MS0 run on rubidium azide (P4/mmm), on the lattice of CsN3 finished: theoretical lowest direct band-gap energy E_dir = 4.146 eV
r²SCAN+D3(BJ) run on diphosphorus triselenide (P-3m1), on the lattice of As2Se3 finished: theoretical lowest direct band-gap energy E_dir = 0.581 eV
CAM-B3LYP run on RbScO2 (P63/mmc), -2% uniaxial strain along [1-100] finished: theoretical lowest direct band-gap energy E_dir = 8.720 eV, E_strain = 3.923 meV atom⁻¹, longitudinal stress in uniaxial tension (+) or compression (−) = -4.307 GPa
HSE06 run on Ba4SrAu2S7O (Cm) finished: theoretical lowest direct band-gap energy E_dir = 1.140 eV
B3LYP run on cadmium sulfide (P3221), on the lattice of HgS finished: theoretical lowest direct band-gap energy E_dir = 1.748 eV [lab value: unstrained CdS (P63mc): band gap = 2.4 eV (bulk)]
HSE06 run on SrCu2SiSe2Te2 (C2) finished: theoretical lowest direct band-gap energy E_dir = 1.928 eV
MS-PBEl run on Ba4AsTe2I (I4/mmm) finished: theoretical lowest direct band-gap energy E_dir = 1.223 eV
HSE06 run on LuAgSeTe (R-3m) finished: theoretical lowest direct band-gap energy E_dir = 2.408 eV, hole conductivity effective mass (directional harmonic mean) = 0.695 mₑ
QSGW run on silver cyanide (R3m) finished: theoretical lowest direct band-gap energy E_dir = 7.518 eV
HSE06 run on Cd6SSe5 (P3m1) finished: theoretical lowest direct band-gap energy E_dir = 1.577 eV
GW (G₀W₀@HSE06) run on Ruddlesden-Popper Ba2SnO4 (I4/mmm), +1% uniaxial strain along [001] finished: theoretical lowest direct band-gap energy E_dir = 5.386 eV
TPSS run on Cs2MgPbTe4 (I-42m) finished: theoretical lowest direct band-gap energy E_dir = 0.746 eV
OFR2 run on iridium diarsenide (P21/c), on the lattice of CoAs2 finished: theoretical lowest direct band-gap energy E_dir = 1.266 eV
HSE06 run on BeCuInSe3 (Cm) finished: theoretical lowest direct band-gap energy E_dir = 1.427 eV
optB86b-vdW run on SrP (P-6m2), on the lattice of CaP finished: theoretical lowest direct band-gap energy E_dir = 1.030 eV
PBEsol run on zinc oxide (P3m1) finished: theoretical lowest direct band-gap energy E_dir = 0.634 eV [lab value: ZnO (P63mc): band gap = 3.37 eV (300 K)]
optB88-vdW run on ordered PtS1.5Se0.5 (Pm), on the lattice of Sn2S3Se finished: theoretical lowest direct band-gap energy E_dir = 1.062 eV
rVV10 run on YAlSe3 (R3m) finished: theoretical lowest direct band-gap energy E_dir = 1.449 eV
PBEsol run on zinc telluride (R3m) finished: theoretical lowest direct band-gap energy E_dir = 1.262 eV [lab value: ZnTe (zinc blende, F-43m): band gap = 2.25 eV]
HSE06 run on thallium aluminum molybdate (P-3m1) finished: theoretical lowest direct band-gap energy E_dir = 5.581 eV
DD-r²SCANH run on Si2C3 (I-4m2) finished: theoretical lowest direct band-gap energy E_dir = 2.821 eV
HSE06 run on Sc2HfO5 (C2/c) finished: theoretical lowest direct band-gap energy E_dir = 5.954 eV
HSE06 run on calcium pyrovanadate (P-1) finished: theoretical lowest direct band-gap energy E_dir = 4.590 eV [lab value: band gap = 2.67 eV (powder, UV-visible absorption edge)]
DD-RSH-CAM run on CdHfN2 (I-42d) finished: theoretical lowest direct band-gap energy E_dir = 3.638 eV